Task: estimate the WC result for BaAgBi [P63/mmc].
Answer: calculated band gap 0.00 eV

Task: estimate the r2SCAN meta-GGA result for 6H-SiC [P63mc] (started as P63mc (form 1)).
Answer: calculated band gap 2.40 eV
When it is measured, the band gap is 3.0 eV (6H, indirect).

Q: What does DFT-LDA give for K2Na2PBr [P4mm]?
A: The calculated band gap is 0.16 eV.

Q: What does PBE0@PBE give for AuNa₅O₂S [#123] ((001) biaxial strain, ε = -1.6%)?
A: The calculated band gap is 4.14 eV.

Task: estimate the PBE0 result for Al₂PAs [#31].
Answer: calculated band gap 2.79 eV

Task: estimate the HSE06 hybrid DFT result for ScGaN2 [P3m1] (on the lattice of ScInN2).
Answer: calculated band gap 2.26 eV

Q: What does HSE06 hybrid DFT give for SbB5P6 [Cm]?
A: The calculated band gap is 0.00 eV.

Q: What does r2SCAN meta-GGA give for Cd2Zn2S3Se [R3m] (-1.5% uniaxial strain along [0001])?
A: The calculated band gap is 1.06 eV.

Q: What does HSE06@PBE give for phenacite-type Ge₃N₄?
A: The calculated band gap is 3.43 eV.

Task: estimate the rev-vdW-DF2 result for MoWO₆ [#31] ((010) biaxial strain, ε = -1%).
Answer: calculated band gap 1.08 eV

Task: estimate the r2SCAN meta-GGA result for α-Zn₃P₂.
Answer: calculated band gap 0.70 eV
Experiment gives it a band gap of 1.5 eV (tetragonal, direct).

Task: estimate the HSE06 hybrid DFT result for cubic PbTiO3 [Pm-3m].
Answer: calculated band gap 2.76 eV

Q: What does PBE0@PBE give for Al₂InPAs₂ [#8]?
A: The calculated band gap is 2.58 eV.

Task: estimate the DFT (PBEsol) result for a sheet of In2GaSe4.
Answer: calculated band gap 0.00 eV

Task: estimate the GW (G0W0 from PBEsol) result for antifluorite Li₂Te (under an applied pressure of 6 GPa).
Answer: calculated band gap 3.26 eV

Task: estimate the HSE06@PBE result for Rh₂CaO₄ [#227] (uniaxial strain ∥ [111]: +3%).
Answer: calculated band gap 2.81 eV

Q: What does PBE0 give for BaK₂Si₄ [#46] (uniaxial strain ∥ [010]: +2.4%)?
A: The calculated band gap is 2.33 eV.

Task: estimate the rVV10 result for Ti₅NbO₁₂ [#12].
Answer: calculated band gap 0.00 eV

Task: estimate the DFT (PBEsol) result for Ga₃InN₄ [#156] (uniaxial strain ∥ [0001]: -2.4%).
Answer: calculated band gap 0.54 eV
Experiment gives In0.25Ga0.75N (alloy, wurtzite, P63mc) a band gap of 2.71 eV (film, spectroscopic ellipsometry).

Task: estimate the HSE06 hybrid DFT result for FeC₂N₂Te₂ [#12].
Answer: calculated band gap 2.13 eV

Q: What does r2SCAN meta-GGA give for Hf₄CN₃ [#139] (under an applied pressure of 8 GPa)?
A: The calculated band gap is 0.00 eV.

Q: What does DFT (PBEsol) give for Cu₂BaS₂ [#139] (ε = +2% along [100], all other strain components zero)?
A: The calculated band gap is 0.39 eV.
As measured, unstrained Cu2BaS2 (phase not stated) has a band gap of 2.3 eV.

Q: What does SCAN give for InAlP2 [R3m] (at 8 GPa)?
A: The calculated band gap is 1.47 eV.
In experiments on Al0.5In0.5P (alloy, F-43m), the smallest direct gap is 2.69 eV (film, 5 K).

Task: estimate the optB86b-vdW result for LuGe₂ [#65] ((100) biaxial strain, ε = +2%).
Answer: calculated band gap 0.00 eV
When unstrained LuGe2 (ZrSi2 type, Cmcm) is measured, the band gap is 0 eV (a metal, no gap).

Q: What does PBE0@PBE give for spinel In₂ZnO₄ (uniaxial strain ∥ [110]: +2%)?
A: The calculated band gap is 3.53 eV.

Task: estimate the WC result for Sr2ScNbO6 [Amm2] (+3% biaxial strain in the (010) plane).
Answer: calculated band gap 1.56 eV

Q: What does DFT-LDA give for RhNiCl₆ [#5]?
A: The calculated band gap is 0.00 eV.

Task: estimate the r2SCAN meta-GGA result for Nb₂BiNaO₆ [#123] (under an applied pressure of 10 GPa).
Answer: calculated band gap 0.00 eV

Task: estimate the HSE06@PBE result for SnZrBa₂O₆ [#123] (P4/mmm configuration, 33% heteroatomic pairs).
Answer: calculated band gap 4.06 eV
In the lab, BaZr0.5Sn0.5O3 (alloy, Pm-3m) shows a band gap of 4.2 eV (UV-vis diffuse reflectance at room temperature).

Task: estimate the HSE06 hybrid DFT result for MnGeO₃ ilmenite (under an applied pressure of 20 GPa).
Answer: calculated band gap 3.92 eV

Task: estimate the HSE06@PBE result for In2GaAlS6 [P-6m2] (at 0.5 GPa).
Answer: calculated band gap 1.23 eV

Task: estimate the r2SCAN meta-GGA result for TiHfSi₂C₄ [#156] (+3% equibiaxial strain in (0001), other strain components zero).
Answer: calculated band gap 1.37 eV